First-principles data

[DFT-LDA] ordered In0.5Ga0.5O (space group P3m1, no. 156), nanosheet, 1-layer (remark: doubtful): electron work function = 4.8 eV
[GGA-PBE] NiSi2 (space group Fm-3m), (111) surface, 9.3 Å film: electron work function = 4.5 eV [experiment: NiSi2 (Fm-3m): work function 5.03 eV]
[GGA-PBEsol] CoCr (space group P4/mmm, no. 123), (110)-oriented surface, 8.6 Å thick (remark: doubtful): electron work function = 4.7 eV
[DFT-LDA] NbTiSi4 (space group Pmma, no. 51), (100)-oriented surface, 7.1 Å thick: electron work function = 4.5 eV
[GGA-PBE] AlSc2Mg (space group Fm-3m, no. 225), (110)-oriented surface, 9.7 Å thick: electron work function = 4.0 eV
[vdW-DF] 1T-titanium diselenide, nanosheet, 1-layer: electron work function = 5.3 eV
[RPBE] Mo3Ti2 (space group C2/m, no. 12), (100)-oriented surface, 12.7 Å thick: electron work function = 2.7 eV
[GGA-PBEsol] titanium monosilicide (TiSi), thin film exposing the (010) face, about 8 Å thick, with zirconium in place of the outermost titanium: electron work function = 3.4 eV
[DFT-LDA] AgW2 (space group Fmmm, no. 69), (001)-oriented surface, 6.9 Å thick: electron work function = 5.8 eV
[revPBE] WSiGe (space group Pmmn, no. 59), (010)-oriented surface, 16.1 Å thick: electron work function = 4.3 eV
[r²SCAN] BaCu (space group P63/mmc), (10-10) surface, 3.9 Å film: electron work function = 2.7 eV [experiment: BaCu (P63/mmc): work function 2.5 eV]
[GGA-PBEsol] Nb5Se2S2 (space group C2/m, no. 12), (001)-oriented surface, 6.9 Å thick: electron work function = 3.6 eV
[r²SCAN+D3(BJ)] SnHfSe4 (space group P2/m, no. 10), nanosheet, 1-layer: electron work function = 6.1 eV
[GGA-PBE] cementite (iron carbide), (100)-oriented surface, 7.5 Å thick: electron work function = 4.1 eV
[r²SCAN] CsCl-type YAg, (110)-oriented surface, 15.2 Å thick: electron work function = 3.4 eV
[DFT-LDA] HfZrSe2Te2 (space group Pm), sheet, 2 layers (remark: doubtful): electron work function = 5.2 eV